Crystal	Space group	Case	Method	Result	expt.
rhombohedral BaTe	R3m, no. 160	-	DFT-HSE06	lattice parameter a 4.869 Å; c 25.57 Å; density 5.027 g/cm³; mean distance to the closest neighbouring atom 3.512 Å	BaTe (Fm-3m): density 5.13 g/cm³ (298 K)
cubic Ti<sub>3</sub>Ag	Pm-3n, no. 223	-	HISS	cell volume per atom 17 Å3/atom	Ti3Ag (P4/mmm): volume 17.31 Å³/atom (diffraction)
tetragonal Mg<sub>2</sub>Pd	I4/mcm, no. 140	-	BEEF-vdW	min. optical phonon freq. at Γ (imag. as negative) 93.06 cm⁻¹	-
CdI2-type SnSe<sub>2</sub>	-	shear strain of +3.38% between the [11-20] and [0001] directions	optB88-vdW	ΔE vs. the undeformed cell 0.841 meV atom⁻¹; shear stress component 0.300 GPa	-
tetragonal HfWSn	I4/mmm, no. 139	-	DFT-r2SCAN	heat of formation -0.1 eV/atom	-
Sr2AgGa	Fm-3m	-	MACE-MPA-0 (machine-learned potential)	heat of formation -0.3 eV/atom	-
Sc2In2AlN5	R-3m	-	optB88-vdW	m<sub>h</sub>* (harmonic average over directions) 0.645 m₀	-
monoclinic Mg<sub>2</sub>TeS	Cm, no. 8	-	HSE06+D3(BJ)	theoretical band-gap energy 2.6 eV	-